Calculated properties

AlNi6Si [Fm-3m] was studied in DFT-r2SCAN, where its theoretical band gap equals 0.00 eV.
Within DFT-r2SCAN, Ti4K7Cs2HF26 [Cm] is found to have a theoretical band gap of 3.32 eV.
Within r2SCAN+U, CaMnAl2O6 [C2] is found to have a theoretical band gap of 3.44 eV.
Within DFT-HSE06, MnFeGa2Rh4O12 [P-6m2] is found to have a theoretical band gap of 1.18 eV.
Zr2CrAsSe4 [R-3m] was studied in r2SCAN+rVV10, where its theoretical band gap equals 0.00 eV.
Cs4Ag2VPS8 [P1] was studied in DFT-HSE06, where its theoretical band gap equals 2.32 eV.
Within DFT-r2SCAN, InCuO [I4/mmm] is found to have a theoretical band gap of 0.00 eV.
Within DFT-HSE06, h-BN-type ZnO is found to have a theoretical band gap of 2.70 eV. Measurements on ZnO (hexagonal) find a band gap of 3.44 eV (direct, at low temperature).
Fe6Ta2C [I4/mmm] was studied in DFT-r2SCAN, where its theoretical band gap equals 0.00 eV.
Within DFT-HSE06, Ca2Si [P-62m] is found to have a theoretical band gap of 0.37 eV. In the lab, Ca2Si (Pnma) shows a band gap of 0.9 eV (298 K, from conductivity slope or optical absorption edge, not stated which).
NbO2F [P4mm] was studied in DD-RSH-CAM with spin-orbit coupling, where its theoretical band gap equals 6.22 eV. In experiments on NbO2F (alloy, Pm-3m), the band gap is 3.29 eV (UV-vis diffuse reflectance).
TlRbGe2Te3 [P213] was studied in DFT-HSE06, where its theoretical band gap equals 1.70 eV.